Relaxed structures from a DFT study of interstitial P in In2O3 (Ia-3)

They can include metastable forms, forms that only their symmetry keeps from distorting, and reference structures, such as a clean host or a free molecule. Many lattices were held, and may come from another functional.

A supercell with the defect (32 In, 48 O and 1 P atoms, charge +5), relaxed in r2SCAN:
81
Lattice="0 0 -10.1756 0 10.1756 0 10.1756 0 0" pbc="T T T"
In 0.011 0.009 -10.166
In 5.116 10.16 -10.16
In 2.585 2.885 -10.114
In 10.159 5.139 -10.079
In 7.595 7.322 -10.15
In 2.599 7.969 -10.137
O 6.467 3.723 -9.308
O 3.657 1.329 -9.206
O 1.43 6.488 -9.185
O 8.751 8.859 -9.224
O 9.206 1.441 -8.874
O 6.024 6.527 -8.855
O 6.438 0.98 -8.766
O 4.123 8.755 -8.815
O 1.011 3.697 -8.655
O 3.754 4.136 -8.741
O 1.353 9.287 -8.728
O 8.838 6.084 -8.635
In 0.039 7.732 -8.081
In 5.083 2.528 -8.038
In 7.132 5.031 -7.784
In 2.259 5.188 -7.688
In 7.928 10.152 -7.682
In 2.911 0 -7.636
In 10.127 2.493 -7.309
In 5.097 7.645 -7.308
O 8.688 4.034 -6.681
O 4.189 1.37 -6.488
O 5.972 3.674 -6.486
O 3.77 6.076 -6.501
O 6.394 9.21 -6.527
O 0.973 6.557 -6.436
O 9.156 8.606 -6.438
O 1.38 1.035 -6.33
O 8.766 1.294 -6.071
O 3.628 8.835 -6.056
O 6.694 6.382 -6.042
O 1.175 3.787 -5.794
In 9.322 5.788 -5.813
In 2.805 2.179 -5.166
In 7.501 2.813 -5.235
In 10.163 10.021 -5.235
In 5.149 5.127 -5.079
In 2.562 7.296 -5.122
In 5.045 10.138 -5.074
In 7.5 8.121 -5.04
P 0.724 3.957 -4.319
O 3.8 3.733 -4.165
O 6.448 1.337 -4.148
O 9.373 3.94 -4.1
O 1.356 8.756 -4.053
O 8.714 6.619 -4.029
O 1.266 5.297 -3.804
O 3.639 0.928 -3.661
O 6.593 4.102 -3.717
O 3.98 6.501 -3.725
O 5.994 8.768 -3.71
O 8.817 9.366 -3.698
O 1.216 2.66 -3.623
In 5.136 2.551 -2.879
In 9.997 7.826 -2.761
In 7.25 0.047 -2.527
In 2.967 5.012 -2.461
In 7.952 5.172 -2.52
In 2.308 10.057 -2.455
In 5.078 7.614 -2.183
In 0.039 2.57 -1.837
O 8.863 0.994 -1.44
O 6.061 1.423 -1.353
O 6.405 6.077 -1.435
O 3.799 9.154 -1.374
O 4.133 3.615 -1.348
O 9.19 6.542 -1.303
O 0.997 8.748 -1.3
O 1.373 4.177 -1.216
O 1.5 1.296 -1.02
O 8.73 3.804 -1.019
O 3.644 6.412 -0.969
O 6.542 8.847 -0.986
In 7.602 2.194 -0.023
In 5.064 5.091 -0.033

A supercell with the defect (64 In, 96 O and 1 P atoms, charge +5), relaxed in r2SCAN:
161
Lattice="-10.1756 -10.1756 0 -10.1756 0 -10.1756 0 -10.1756 -10.1756" pbc="T T T"
O -11.618 -11.497 -19.395
O -14.33 -13.818 -19.033
O -16.608 -16.213 -18.911
In -13.218 -15.344 -18.01
In -12.377 -10.157 -17.826
In -15.274 -12.686 -17.509
In -10.174 -7.621 -17.451
O -14.376 -16.672 -16.654
O -16.481 -14.256 -16.674
O -13.95 -11.169 -16.714
O -8.838 -9.206 -16.676
O -16.242 -18.945 -16.593
O -11.152 -11.655 -16.587
O -11.617 -8.85 -16.259
O -18.895 -16.593 -16.204
O -13.438 -14.028 -16.218
In -11.174 -14.557 -16.006
In -12.841 -17.541 -15.417
In -15.268 -10.195 -15.251
In -10.162 -10.171 -15.282
In -5.116 -10.203 -15.251
In -20.323 -15.251 -15.234
In -15.197 -15.244 -15.244
In -17.762 -13.04 -15.229
In -12.802 -12.187 -15.209
In -7.612 -7.966 -15.243
O -10.994 -16.37 -14.359
O -13.849 -19.02 -14.313
O -16.622 -16.595 -14.28
O -13.874 -8.826 -14.301
O -11.644 -13.727 -14.166
O -8.829 -11.72 -14.231
O -8.906 -15.074 -14.02
O -13.755 -16.258 -13.896
O -16.17 -13.833 -13.916
O -14.334 -11.559 -13.877
O -9.186 -8.81 -13.906
O -11.122 -6.515 -13.898
O -18.965 -14.213 -13.807
O -11.556 -11.005 -13.839
O -6.429 -9.213 -13.823
In -15.246 -17.809 -13.061
In -10.337 -12.524 -12.937
In -17.446 -15.265 -12.703
In -12.397 -15.169 -12.698
In -7.962 -10.169 -12.694
In -2.891 -10.185 -12.736
In -13.093 -10.12 -12.67
In -12.369 -5.091 -12.699
In -5.119 -12.717 -12.386
In -10.162 -7.636 -12.364
In -15.232 -12.741 -12.336
In -10.13 -17.794 -12.015
O -11.477 -19.378 -11.632
O -13.912 -14.284 -11.569
O -6.439 -11.156 -11.596
O -11.516 -9.191 -11.577
O -8.821 -6.046 -11.555
O -8.799 -16.172 -11.466
O -11.129 -13.823 -11.489
O -19.347 -11.628 -11.501
O -9.199 -11.564 -11.472
O -16.537 -11.192 -11.546
O -14.316 -8.756 -11.498
O -4.08 -8.749 -11.541
O -6.026 -6.516 -11.516
O -11.162 -3.652 -11.478
O -11.624 -16.566 -11.242
O -6.543 -13.919 -11.152
O -3.662 -11.507 -11.165
O -16.675 -13.938 -11.132
O -13.804 -11.52 -11.127
O -8.747 -8.814 -11.123
O -11.595 -6.425 -11.106
In -5.13 -15.251 -10.212
In -7.628 -12.361 -10.153
In -5.084 -10.166 -10.199
In -12.724 -7.987 -10.183
In -2.561 -7.978 -10.182
In -7.607 -7.283 -10.176
In -10.194 -5.093 -10.152
In -5.076 -5.094 -10.159
In -12.74 -2.868 -10.193
In -10.168 -0.026 -10.18
In -7.604 -17.459 -10.107
In -10.151 -15.205 -10.101
In -12.73 -13.054 -10.114
In -17.761 -12.401 -10.15
In -15.233 -10.197 -10.128
In -10.17 -10.15 -10.145
O -13.938 -6.483 -9.306
O -11.577 -11.528 -9.193
O -16.707 -8.856 -9.202
O -6.495 -8.819 -9.203
O -3.62 -6.421 -9.218
O -8.77 -3.724 -9.216
O -8.713 -13.891 -9.149
O -0.945 -8.727 -8.882
O -9.205 -16.687 -8.805
O -14.292 -13.851 -8.8
O -16.234 -11.609 -8.799
O -6.06 -11.583 -8.848
O -3.732 -9.212 -8.768
O -11.179 -8.777 -8.814
O -8.811 -0.948 -8.771
O -11.512 -14.29 -8.722
O -8.842 -11.103 -8.692
O -13.922 -9.197 -8.725
O -9.166 -6.499 -8.704
O -6.423 -6.057 -8.735
O -11.523 -4.104 -8.668
In -10.163 -2.454 -8.067
In -10.146 -12.73 -7.958
In -15.319 -7.666 -7.985
In -5.037 -7.62 -8.012
In -12.415 -10.232 -7.653
In -7.27 -10.171 -7.655
In -7.968 -5.016 -7.708
In -7.931 -15.25 -7.579
In -17.467 -10.175 -7.61
In -2.875 -5.096 -7.605
In -10.215 -7.694 -7.325
In -5.091 -2.548 -7.274
O -11.667 -6.187 -6.742
O -13.93 -11.16 -6.492
O -5.968 -8.803 -6.493
O -1.325 -6.05 -6.482
O -6.505 -4.137 -6.5
O -9.304 -3.679 -6.457
O -9.137 -13.81 -6.388
O -11.187 -11.664 -6.447
O -8.786 -9.125 -6.371
O -4.112 -6.517 -6.435
O -6.528 -11.501 -6.053
O -11.553 -8.862 -6.02
O -3.704 -3.75 -6.036
O -6.549 -1.363 -6.046
O -8.985 -6.408 -5.834
In -10.2 -10.308 -5.193
In -7.383 -8.036 -5.171
In -12.747 -12.41 -5.062
In -2.531 -7.285 -5.081
In -5.074 -5.087 -5.083
In -7.669 -2.908 -5.141
P -9.465 -6.217 -4.374
O -6.442 -6.462 -4.175
O -8.738 -11.366 -4.088
O -1.405 -3.734 -4.091
O -11.498 -11.124 -3.672
O -9.035 -7.541 -3.675
O -3.729 -6.048 -3.65
O -6.222 -3.686 -3.73
O -4.131 -1.454 -3.743
O -6.499 -9.224 -3.646
In -10.188 -12.715 -2.851
In -5.045 -7.627 -2.875
In -7.859 -10.287 -2.451
In -7.21 -5.156 -2.479
O -3.772 -4.108 -1.439
O -6.063 -6.557 -1.346
O -8.667 -8.88 -1.027

A supercell with the defect (32 In, 48 O and 1 P atoms, charge +5), relaxed in HSE06:
81
Lattice="0 0 -10.1514 0 10.1514 0 10.1514 0 0" pbc="T T T"
In 0.018 0.002 -10.126
In 2.597 2.876 -10.079
In 10.142 5.129 -10.054
In 7.584 7.305 -10.125
In 2.601 7.95 -10.108
In 5.114 10.134 -10.129
O 6.471 3.721 -9.265
O 3.663 1.327 -9.173
O 1.429 6.477 -9.161
O 8.734 8.838 -9.191
O 9.193 1.44 -8.845
O 6.025 6.513 -8.831
O 4.119 8.733 -8.789
O 6.431 0.979 -8.743
O 3.761 4.124 -8.721
O 1.357 9.255 -8.695
O 1.022 3.697 -8.611
O 8.824 6.071 -8.629
In 0.036 7.708 -8.056
In 5.086 2.524 -8.011
In 7.13 5.038 -7.744
In 2.274 5.188 -7.686
In 7.917 10.133 -7.658
In 2.914 0 -7.615
In 10.107 2.49 -7.283
In 5.096 7.627 -7.285
O 8.678 4.046 -6.643
O 4.183 1.369 -6.467
O 5.973 3.667 -6.464
O 3.758 6.066 -6.486
O 6.394 9.192 -6.507
O 0.996 6.545 -6.415
O 9.142 8.589 -6.42
O 1.38 1.027 -6.304
O 8.748 1.3 -6.055
O 6.624 6.384 -6.025
O 3.637 8.821 -6.041
In 9.382 5.738 -5.751
O 1.161 3.75 -5.746
In 7.485 2.81 -5.214
In 10.136 9.997 -5.221
In 2.804 2.156 -5.141
In 5.126 5.107 -5.066
In 2.577 7.298 -5.11
In 5.051 10.115 -5.06
In 7.488 8.084 -5.035
P 0.72 3.898 -4.273
O 6.439 1.336 -4.127
O 3.793 3.711 -4.147
O 9.348 3.892 -4.062
O 8.705 6.593 -4.026
O 1.354 8.736 -4.036
O 1.254 5.233 -3.759
O 6.577 4.095 -3.704
O 3.96 6.48 -3.71
O 5.993 8.741 -3.701
O 8.797 9.338 -3.689
O 3.639 0.914 -3.645
O 1.203 2.601 -3.59
In 5.132 2.544 -2.867
In 9.97 7.821 -2.748
In 7.238 0.044 -2.515
In 7.935 5.156 -2.505
In 2.967 4.997 -2.443
In 2.312 10.032 -2.434
In 5.072 7.595 -2.176
In 0.047 2.552 -1.796
O 8.847 0.986 -1.42
O 6.396 6.067 -1.429
O 3.797 9.126 -1.362
O 6.057 1.419 -1.345
O 4.135 3.61 -1.341
O 9.171 6.527 -1.307
O 1.001 8.73 -1.292
O 1.381 4.152 -1.19
O 1.506 1.285 -0.996
O 8.719 3.793 -1.011
O 3.646 6.394 -0.96
O 6.531 8.825 -0.982
In 7.588 2.189 -0.013
In 5.07 5.079 -0.027

A supercell with the defect (32 In, 48 O and 1 P atoms, charge +5), relaxed in PBEsol:
81
Lattice="0 0 -10.1698 0 10.1698 0 10.1698 0 0" pbc="T T T"
In 0.019 0.004 -10.152
In 2.592 2.881 -10.098
In 10.16 5.13 -10.068
In 7.599 7.312 -10.138
In 2.604 7.961 -10.121
In 5.123 10.15 -10.143
O 6.468 3.717 -9.292
O 3.665 1.324 -9.19
O 1.434 6.477 -9.17
O 8.754 8.851 -9.21
O 9.206 1.432 -8.859
O 6.443 0.979 -8.754
O 6.027 6.521 -8.842
O 4.128 8.748 -8.8
O 3.759 4.13 -8.725
O 1.362 9.271 -8.72
O 1.018 3.691 -8.647
O 8.837 6.078 -8.636
In 0.043 7.721 -8.067
In 5.088 2.525 -8.026
In 7.136 5.029 -7.77
In 2.26 5.18 -7.673
In 7.936 10.145 -7.668
In 2.917 10.166 -7.623
In 10.132 2.486 -7.297
In 5.102 7.637 -7.291
O 8.694 4.028 -6.674
O 4.194 1.367 -6.476
O 5.978 3.672 -6.473
O 3.77 6.071 -6.486
O 6.398 9.205 -6.514
O 0.98 6.551 -6.422
O 9.156 8.605 -6.428
O 1.388 1.031 -6.324
O 8.772 1.294 -6.059
O 6.684 6.379 -6.03
O 3.638 8.827 -6.046
O 1.197 3.781 -5.794
In 9.327 5.778 -5.793
In 2.809 2.173 -5.153
In 7.506 2.813 -5.225
In 10.167 10.015 -5.224
In 5.15 5.121 -5.066
In 2.57 7.291 -5.109
In 5.051 10.131 -5.062
In 7.502 8.114 -5.03
P 0.731 3.954 -4.309
O 6.453 1.335 -4.135
O 3.801 3.728 -4.147
O 9.36 3.941 -4.098
O 8.708 6.614 -4.015
O 1.363 8.75 -4.042
O 1.271 5.304 -3.786
O 6.592 4.094 -3.706
O 3.988 6.492 -3.714
O 6 8.765 -3.697
O 8.82 9.359 -3.689
O 3.648 0.926 -3.648
O 1.214 2.639 -3.613
In 5.141 2.547 -2.87
In 9.997 7.822 -2.755
In 7.252 0.044 -2.517
In 2.974 5.005 -2.452
In 7.953 5.165 -2.509
In 2.315 10.047 -2.444
In 5.083 7.606 -2.172
In 0.049 2.562 -1.824
O 8.864 0.989 -1.427
O 6.409 6.071 -1.421
O 3.804 9.143 -1.36
O 6.065 1.417 -1.342
O 4.139 3.609 -1.335
O 9.192 6.531 -1.3
O 1.005 8.74 -1.292
O 1.382 4.168 -1.209
O 1.509 1.288 -1.006
O 8.732 3.798 -1.01
O 3.65 6.406 -0.962
O 6.543 8.837 -0.978
In 7.607 2.188 -0.014
In 5.066 5.086 -0.023
